Simulation summary

Compound, Symmetry, Case, Theory, Remark, Result, lab value
Zn2ScGa3O8, No. 166, -, r²SCAN, -, V/N 11 Å3/atom, -
RhCoP, No. 216, -, MACE-MPA-0 (machine-learned potential), without LO-TO splitting, highest Γ-point phonon frequency 353 cm^-1, -
CaRuO4, I41/a, +0.5% biaxial strain in the (001) plane, optB88-vdW, -, net magnetic moment μ 0.0 μB/atom, -
HfPtSSe3, No. 6, -, optB88-vdW, without LO-TO splitting, highest Γ-point phonon frequency 358 cm^-1, -
antiperovskite La3CSn, -, -, PBEsol, -, DOS near EF (about ±0.2 eV) 0.546 states/eV per atom; free-carrier plasma energy averaged over all directions 2.851 eV; direction-averaged ρλ 25.93 10⁻¹⁶ Ω m², -
RbC2N2Br, No. 12, -, HSE06, -, calculated minimum direct band gap 6.750 eV, -
Mg2NbN3, No. 12, -, r²SCAN, -, V/N 10 Å3/atom, -
ScAl2N3, No. 44, -, r²SCAN, -, calculated minimum direct band gap 2.967 eV, -
Si, No. 206, (001)-plane biaxial strain: -0.8%, WC, -, energy difference ΔE with respect to the unstrained lattice 1.475 meV/atom; mean biaxial stress (tension positive) -1.546 GPa, -
InPbSb2, No. 166, -, OFR2, -, DOS near EF (about ±0.2 eV) 0.569 states/eV per atom; average electron speed at the Fermi level 8.767 10⁵ m/s, -
AgP2, P21/c, -, PBEsol, -, lowest optical-branch frequency at the BZ center (negative for an imaginary mode) 56.28 cm^-1; isotropic average of the lattice thermal conductivity tensor at room temperature 1.418 W m⁻¹ K⁻¹; direction-averaged lattice contribution to the thermal conductivity at room temperature with every element isotopically pure 1.419 W m⁻¹ K⁻¹, "thermal conductivity = 1.2 W/(m K) (polycrystal, 295 K, less the electrons' part, lattice part of the measured thermal conductivity)"
MgTe, F-43m, "+2% uniaxial strain along [001], other dimensions held", PBEsol+D3(BJ)-ATM, -, energy difference ΔE with respect to the unstrained lattice 1.918 meV/atom; uniaxial normal stress (compression negative) 0.946 GPa, -